TlAgSe (P4/nmm) by r2SCAN+rVV10 -> mean atomic volume 25 Å^3/atom [experimental value: TlAgSe (Pnma): volume 25.11 Å³/atom (diffraction)]